DFT results

[DFT (PBEsol)] MgCd2Zn3S6 (P3m1), P3m1 order with 7% unlike pairs: theoretical band gap = 1.35 eV
[hybrid DFT (HSE06)] FePdSe4 (P-1): theoretical band gap = 0.00 eV
[hybrid DFT (HSE06)] PtTe2 (P6_3mc): theoretical band gap = 0.00 eV; vs observed: PtTe2 (layered 1T, P-3m1): band gap 0.5 eV (monolayer, scanning tunneling spectroscopy)
[PBEsol+SOC] GdTlSe2 (R-3m) (remark: doubtful: the gap is so narrow that the bands may be crossed or inverted): theoretical band gap = 0.12 eV
[r2SCAN+rVV10] Ca2MnO3 (Immm), +3.6% uniaxial strain along [010]: theoretical band gap = 2.53 eV
[AM05] InGaAl2P4 (R3m): theoretical band gap = 1.22 eV
[vdW-DF3-opt2] ZnSc2Se4 (R3m): theoretical band gap = 0.61 eV; vs observed: ZnSc2Se4 (Fd-3m): band gap 1.33 eV (powder, band-to-band photoluminescence peak)
[DFT-LDA] BaTiSb2 (Cmcm), on the lattice of BaTiBi2: theoretical band gap = 0.00 eV